Computed values

MACE-MPA-0 (machine-learned potential) run on GaAgCs2F6 (Fm-3m, cubic) finished: V/N = 18.2 Å³/atom
GFN1-xTB (tight binding) run on ordered MoS1.5Se0.25Te0.25 (Pm, monoclinic), pressure: 8 GPa finished: V/N = 16.6 Å³/atom
PBE+D3(BJ) run on VLuAs2Cl2 (Pm, monoclinic) finished: V/N = 22.9 Å³/atom
PET-MAD-S 1.6 (machine-learned potential) run on zircon-type HfSiO4 finished: V/N = 10.8 Å³/atom [experiment: volume = 10.73 Å³/atom (diffraction)]
MACE-MPA-0 (machine-learned potential) run on Mn2CuCoGe2 (P-6m2), -0.8% uniaxial strain along [1-100] finished: V/N = 13.2 Å³/atom
AM05 run on cubic TiBaO3 finished: V/N = 12.6 Å³/atom [experiment: volume = 12.86 Å³/atom (diffraction)]
DFT (PBEsol) run on Li2TaNbO6 (R3), +1.5% uniaxial strain along [1-100] finished: V/N = 10.6 Å³/atom
PET-MAD-S 1.6 (machine-learned potential) run on TiP (Fm-3m, cubic) finished: V/N = 15.5 Å³/atom
DFT (PBE) run on MoHfSe5 (Pm, monoclinic), pressure: 2.5 GPa finished: V/N = 26.2 Å³/atom
DFT (PBE) run on WTa2Si3C6 (P3m1, trigonal) finished: V/N = 12.2 Å³/atom
DFT (PBEsol) run on Fe6PdSn4 (R-3m) finished: V/N = 15.0 Å³/atom
PET-OMAD-S+D3(BJ) (machine-learned potential) run on BiSbSeTe2 (Pm) finished: V/N = 29.0 Å³/atom
DFT (PBE) run on PtNa2O6 (R-3, rhombohedral), pressure: 3 GPa finished: V/N = 11.3 Å³/atom
MACE-MPA-0 (machine-learned potential) run on Ga3Sc2AlN6 (P3m1, trigonal) finished: V/N = 10.1 Å³/atom
r2SCAN+D3(BJ)-ATM run on TaLuO4 (P2/c, monoclinic) finished: V/N = 11.8 Å³/atom [experiment: volume = 11.92 Å³/atom (diffraction)]
AM05 run on Sc3GaN4 (R-3m) finished: V/N = 10.7 Å³/atom